Al2PAs in R3m, +1.5% uniaxial strain along [0001] by DFT (PBE) => volume 22.4 Å³/atom
orthorhombic MoTi3Si3Ge in Pmm2, +2.4% biaxial strain in the (100) plane by r2SCAN+rVV10 => volume 15.1 Å³/atom
GaN in R-3m by GFN1-xTB (tight binding) => volume 14.2 Å³/atom; vs measured: GaN (P63mc): volume = 11.52 Å³/atom (diffraction)
rhombohedral Sc3YO6 in R3, +1.6% uniaxial strain along [0001] by SevenNet-0+D3(BJ) (machine-learned potential) => volume 12.9 Å³/atom
monoclinic Sn2Cu3Ni3 in Pm by DFT (PBEsol) => volume 13.0 Å³/atom
TaNbP2 in Imm2, +1% biaxial strain in the (010) plane by WC => volume 15.8 Å³/atom
CuPt-ordered In0.5Ga0.5Sb by MACE-MPA-0+D3(BJ) (machine-learned potential) => volume 31.7 Å³/atom
PbHgS2 in Amm2 by vdW-DF-cx => volume 24.0 Å³/atom
hexagonal NbGaC2 in P63mc by r2SCAN meta-GGA => volume 13.4 Å³/atom
tetragonal MoReO6 in P4/mmm, at 2.5 GPa by PET-OMAD-S (machine-learned potential) => volume 13.3 Å³/atom
rhombohedral ordered Ga0.6Al0.4As in R3m by GFN1-xTB (tight binding) => volume 23.1 Å³/atom
tetragonal Si5CGe4 in I-4m2, +2% biaxial strain in the (001) plane by PET-OMAD-S (machine-learned potential) => volume 19.0 Å³/atom
monoclinic VZrC2 in C2/m, -1.6% uniaxial strain along [100] by PET-OMat-S (machine-learned potential) => volume 10.9 Å³/atom
cubic Ru3LuC in Pm-3m by DFT (PBEsol) => volume 13.6 Å³/atom
Mg2SSe in Pmn21 by PET-MAD-S 1.6 (machine-learned potential) => volume 24.5 Å³/atom
monoclinic ordered Sn0.2Si0.8 in Cm by GFN1-xTB (tight binding) => volume 23.6 Å³/atom